First-principles data

| Formula | Symmetry | Case | Theory | Result | experiment |
|---|---|---|---|---|---|
| ordered Mg0.75Zn0.25Se | No. 38 | (010) in-plane biaxial strain of +1% | DFT (r2SCAN) | a 4.243 Å; lattice parameter b 10.03 Å; c 10.06 Å; ρ 3.523 g/cm³; mean nearest-neighbour distance 2.524 Å; minimum first-shell distance around Se 2.497 Å | - |
| BaSiN2 | No. 122 | (110) in-plane biaxial strain of +1.6% | DFT (PBEsol) | mean atomic volume 14 A^3/atom | unstrained BaSiN2 (Cmce): volume 15.09 Å³/atom (150 K, diffraction) |
| NaScS2 | No. 166 | at the lattice parameters of NaAlS2 | DFT (r2SCAN) | mean nearest-neighbour distance 2.574 Å; mean bond length between the Sc site and its 6 nearest neighbours 2.526 Å | - |
| Y3InS6 | No. 146 | - | DFT (PBEsol) | mean atomic volume 24 A^3/atom | - |
| wurtzite CdSe | No. 186 | - | HSEsol | frequency of the lowest Γ-point optical mode (negative values denote imaginary frequencies) 35.80 cm-1 | - |
| Ba2CaSnSe3S | No. 6 | - | DFT (r2SCAN) | formation energy per atom -1.8 eV per atom | - |
| Ba2CdBiAs | No. 36 | - | MACE-MPA-0 (machine-learned potential) | polycrystalline transverse sound velocity 1.557 km s⁻¹; Debye temperature from elastic constants 154.6 K | - |
| LiCuSc2S4 | I-42m | - | SevenNet-0 (machine-learned potential) | elastic stiffness coefficient c44 18.90 GPa; Poisson's ratio νH in the Hill approximation 0.361; speed of sound (longitudinal, polycrystalline) 5.098 km s⁻¹; polycrystalline transverse sound velocity 2.378 km s⁻¹; Debye temperature from elastic constants 283.1 K | - |